compound & symmetry & case & theory & remark & result & experiment \\
\hline
IrPt & #166 & - & DFT-PBEsol & - & electronic DOS in a window of about ±0.2 eV centered on the Fermi energy 1.315 states/eV per atom; ⟨v_F⟩ 4.877 10⁵ m/s & - \\
hcp gold & - & - & DFT-PBEsol & - & electronic DOS in a window of about ±0.2 eV centered on the Fermi energy 0.320 states/eV per atom; ⟨v_F⟩ 12.22 10⁵ m/s & - \\
AlB2-type erbium disilicide & - & - & DFT-PBEsol & doubtful & electronic DOS in a window of about ±0.2 eV centered on the Fermi energy 3.387 states/eV per atom; ⟨v_F⟩ 0.585 10⁵ m/s; electron spin polarization in an energy window around E_F -90.65 % & - \\
Pd3Bi2AlI2 & I-4m2 & - & vdW-DF-cx & - & electronic DOS in a window of about ±0.2 eV centered on the Fermi energy 0.385 states/eV per atom & - \\
BiBrZn₂ & #156 & - & LDA (VWN) & - & electronic DOS in a window of about ±0.2 eV centered on the Fermi energy 0.183 states/eV per atom; ⟨v_F⟩ 4.306 10⁵ m/s & - \\
C15 V₂Zr & #227 & - & WC & - & electronic DOS in a window of about ±0.2 eV centered on the Fermi energy 1.871 states/eV per atom & - \\
RuCuAl4 & Cmmm & -1.5% biaxial strain in the (100) plane & LAK & - & electronic DOS in a window of about ±0.2 eV centered on the Fermi energy 0.286 states/eV per atom & - \\
CaCu5-type Co₅La & - & - & DFT (LDA) & - & electronic DOS in a window of about ±0.2 eV centered on the Fermi energy 1.690 states/eV per atom; electron spin polarization in an energy window around E_F -70.78 %; largest atomic spin magnetic moment 1.400 Bohr magnetons & ordered moment 1.6 μB (for Co, 293 K, time-of-flight neutron powder diffraction) \\